Crystal  Space group  Method  Result  experiment
stannite Ag2CdGeSe4  I-42m  r2SCAN  volume 26 Å³ per atom  -
LuPSe  Pnma  r2SCAN  mean surface energy of the equilibrium shape 0.45 J/m²; share of the equilibrium shape on its main form of face 52 %; flatness of the equilibrium shape 2.62; elongation of the equilibrium shape 1.02; sphericity of the equilibrium shape 0.76; formation energy of a 5 nm particle -1.432 eV per atom  -
α-LaS2  P21/c  r2SCAN+rVV10  volume 23 Å³ per atom  LaS2 (Pnma): volume 22.93 Å³/atom (diffraction)
AgIn5Se4S4  F-43m, no. 216  r2SCAN+rVV10  magnetic moment 0.0 μB per atom  -